DFT results

- Ni2Pt (#12): r²SCAN (remark: In frozen waves, with the same functional and other k-points, the mode nearest to the one at 222i cm⁻¹ lies at 101, so that frequency is doubtful) incompressibility 225 GPa
- SrTiO3 (#99): r²SCAN incompressibility 162 GPa; vs observed: SrTiO3 (Pm-3m): bulk modulus = 176 GPa (298 K, isothermal)
- eta-Zr4Pd2O: r²SCAN (remark: In frozen waves, with the same functional and other k-points, the mode nearest to the one at 64i cm⁻¹ lies at 51i, so that frequency is doubtful; In frozen waves, with the same functional and other k-points, the mode nearest to the one at 62 cm⁻¹ lies at 46, so that frequency is doubtful) incompressibility 156 GPa
- Pd7Ge (Fm-3m): r²SCAN incompressibility 182 GPa
- α-Sn2P2O7: r²SCAN incompressibility 22 GPa
- hexagonal BaCoO3: r2SCAN+U (remark: In frozen waves, with the same functional and other k-points, the mode nearest to the one at 206 cm⁻¹ lies at 169, so that frequency is doubtful; In frozen waves, with the same functional and other k-points, the mode nearest to the one at 292 cm⁻¹ lies at 310, so that frequency is doubtful) incompressibility 95 GPa
- BaVF4 (Cmcm): r2SCAN+U incompressibility 43 GPa
- TiS2 (#194): r2SCAN+rVV10 incompressibility 24 GPa; vs observed: TiS2 (P-3m1): bulk modulus = 45.9 GPa (by x-ray diffraction under pressure)